Simulation summary

According to B1WC, Sn2PbSiO8 (Cmmm) has a theoretical min. direct gap of 1.679 eV.
At the sX-LDA level, rhombohedral BaS (R3m) (on the lattice of SrS) shows a theoretical min. direct gap of 2.718 eV. In experiments on unstrained BaS (NaCl structure, Fm-3m), the smallest direct gap is 3.94 eV (2 K, at X).
According to HSE06 hybrid DFT, trigonal K₃ClBr₂ (P3̄m1) has a theoretical min. direct gap of 5.617 eV.
At the DD-RSH-CAM level, tetragonal HfThCl₈ (I4̄m2) shows a theoretical min. direct gap of 5.881 eV.
According to HISS, Ta3Mn3Ir3Al2Tl (Imm2) (-2.25% biaxial strain in the (001) plane, other dimensions held) has a theoretical min. direct gap of 1.694 eV, a strain energy of 28.64 meV per atom and an avg. in-plane stress (+ = tension) of -14.74 GPa.
According to HSE06 hybrid DFT, trigonal BaSr₂Sb₂ (P3̄m1) has a theoretical min. direct gap of 1.507 eV.
According to DD-RSH-CAM, hexagonal LiO (+0.8% biaxial strain in the (0001) plane) has a theoretical min. direct gap of 7.024 eV. Measurements on unstrained LiO (P63/mmc) find an optical gap of 3.0 eV (powder, 295 K, UV/Vis diffuse reflectance).
According to DSH, tetragonal CsNaOsO₄ (I4̄) (-1% biaxial strain in the (100) plane) has a theoretical min. direct gap of 5.148 eV.
According to HSE06 hybrid DFT, Ba2SiO4 (Fddd) has a theoretical min. direct gap of 5.769 eV.
At the r2SCAN meta-GGA level, MgZn4Te5 (I-4m2) shows a theoretical min. direct gap of 1.924 eV.
According to r²SCANh, InAlS2 (C2/c) (on the lattice of InAlSe2) has a theoretical min. direct gap of 1.554 eV.
According to LDA+U, tetragonal Cs₅CuO₂Te (P4/mmm) (at 1.5 GPa) has a theoretical min. direct gap of 0.968 eV.